DFT results

tetragonal Ti<sub>2</sub>CO<sub>2</sub> [I-4m2], at 3 GPa / HSE06 hybrid DFT / theoretical bandgap energy: 1.73 eV
orthorhombic ZrMoS<sub>4</sub> [Cmmm], at 1 GPa / PW91 / theoretical bandgap energy: 0.00 eV
monoclinic CuP<sub>2</sub> (copper diphosphide) [P2<sub>1</sub>/c], +2.4% strain applied along the [010] axis / DFT-LDA / theoretical bandgap energy: 0.77 eV [experimental value: unstrained CuP2 (P21/c): band gap = 1.55 eV (optical absorption edge at room temperature)]
MgZn2Se3 [P3m1], at 2 GPa / vdW-DF-cx / theoretical bandgap energy: 1.71 eV
hexagonal lanthanum bromide, under biaxial strain of +1.2% in the (0001) plane / vdW-DF2 / theoretical bandgap energy: 2.53 eV [experimental value: unstrained LaBr3 (P63/m): band gap = 5.9 eV]
trigonal HfO<sub>2</sub> (hafnia) [P-3m1] / DFT-LDA / theoretical bandgap energy: 4.33 eV [experimental value: HfO2 (phase not stated): band gap = 5.5 eV]
NiSe, sheet, +2% biaxial strain in its plane / DFT (PBEsol) / theoretical bandgap energy: 0.00 eV
MoReS2Te2 [P3m1], -1.6% uniaxial strain along [0001] / vdW-DF2 / theoretical bandgap energy: 0.00 eV
orthorhombic MoW<sub>2</sub>TaSe<sub>8</sub> [Pmm2], under biaxial strain of +2% in the (010) plane / rev-vdW-DF2 / theoretical bandgap energy: 0.00 eV
monoclinic Al<sub>4</sub>SbPAs<sub>2</sub> [Pm], under biaxial strain of -3% in the (001) plane / DFT (PBE) / theoretical bandgap energy: 0.38 eV
trigonal Ga<sub>2</sub>InBN<sub>4</sub> [P3m1], in the InAl<sub>2</sub>BN<sub>4</sub> lattice / B3LYP / theoretical bandgap energy: 2.75 eV
trigonal ScInN<sub>2</sub> [P3m1], P3m1 ordering, 50% unlike pairs / PBE0 / theoretical bandgap energy: 3.32 eV
Zn5S4Se [R3m] / r2SCAN+D4 / theoretical bandgap energy: 2.20 eV
trigonal MoWSe<sub>4</sub> [P-3m1], under biaxial strain of +1.5% in the (0001) plane / HSE06@PBE / theoretical bandgap energy: 1.27 eV [experimental value: Mo0.5W0.5Se2 (monolayer, P63/mmc): optical gap = 1.65 eV (monolayer, 12 K, photoluminescence)]
tetragonal BaSe<sub>3</sub> (barium triselenide) [P-42<sub>1</sub>m], -1.5% strain applied along the [100] axis / HSE06 hybrid DFT / theoretical bandgap energy: 1.71 eV [experimental value: unstrained BaSe3 (P-421m): band gap = 1.6 eV (powder, optical absorption edge)]
WSSe, free-standing 2D crystal, ε<sub>xx</sub> = +4%, other strain components zero, x ∥ shortest lattice vector / HSE06@PBE / theoretical bandgap energy: 1.78 eV
monoclinic SnNiAg<sub>2</sub> [Pm], under biaxial strain of +2.25% in the (001) plane / r2SCAN meta-GGA / theoretical bandgap energy: 0.00 eV
trigonal AlGaN<sub>2</sub> [P3m1], +1.5% strain applied along the [0001] axis / PBE+D3(BJ) / theoretical bandgap energy: 2.42 eV
monoclinic GeSi<sub>3</sub>O<sub>8</sub> [C2/m], +2% strain applied along the [001] axis / HSE06@PBE / theoretical bandgap energy: 6.17 eV
hexagonal MoWS<sub>2</sub>Se<sub>2</sub> [P-6m2], at 8 GPa / GW (G0W0 from LDA) (remark: doubtful) / theoretical bandgap energy: 0.73 eV [experimental value: MoWS2Se2 (alloy, P63/mmc): optical gap = 1.74 eV (nanostructure, UV-Vis absorbance)]
bismoclite (bismuth chloride oxide) [P4/nmm] / vdW-DF-cx (remark: doubtful: it relaxed to a cell whose proportions differ from the given one's by over 8%) / theoretical bandgap energy: 2.54 eV [experimental value: band gap = 3.4 eV (optical gap)]
defect chalcopyrite HgGa2Se4 [I-4] / DFT (PBE) / theoretical bandgap energy: 0.94 eV [experimental value: band gap = 1.95 eV (defect chalcopyrite, 298 K)]
rhombohedral RuBiO<sub>3</sub> [R3c], -0.75% strain applied along the [0001] axis / WC / theoretical bandgap energy: 0.00 eV
tetragonal PbZrBa<sub>2</sub>O<sub>6</sub> [P4/mmm], under biaxial strain of +3% in the (001) plane / HSE06@PBE / theoretical bandgap energy: 1.34 eV
anatase TiO2 [I41/amd] / rev-vdW-DF2 / theoretical bandgap energy: 1.99 eV [experimental value: band gap = 3.2 eV (anatase, bulk value)]
orthorhombic VWO<sub>4</sub> [Cmmm], antiferromagnetic order between adjacent (110) planes / HSE06 hybrid DFT / theoretical bandgap energy: 0.00 eV
half-Heusler SnAuMg, -1.2% strain applied along the [110] axis / PBE+D3+SOC / theoretical bandgap energy: 0.00 eV
monoclinic Mo<sub>2</sub>WHfN<sub>4</sub> [P2/m], under biaxial strain of +1.5% in the (100) plane / DFT (PBE) / theoretical bandgap energy: 0.00 eV
trigonal Cd<sub>8</sub>S<sub>5</sub>Se<sub>3</sub> [P3m1] / HSE06@PBE / theoretical bandgap energy: 1.56 eV
monoclinic Li2ZrO3 [C2/c], -1.5% biaxial strain in the (001) plane / HSE06@PBE / theoretical bandgap energy: 5.82 eV [experimental value: unstrained Li2ZrO3 (C2/c): smallest direct gap = 5.5 eV (powder, UV-vis diffuse reflectance)]
cubic gallium nitride / GW (G0W0 from LDA) / theoretical bandgap energy: 3.05 eV [experimental value: band gap = 3.3 eV (zincblende, 0 K, direct)]
ZrSi2-type hafnium digermanide, (001) in-plane biaxial strain of +1%, no out-of-plane cell relaxation / DFT (PBEsol) / theoretical bandgap energy: 0.00 eV [experimental value: unstrained HfGe2 (Cmcm): band gap = 0 eV (a metal, no gap)]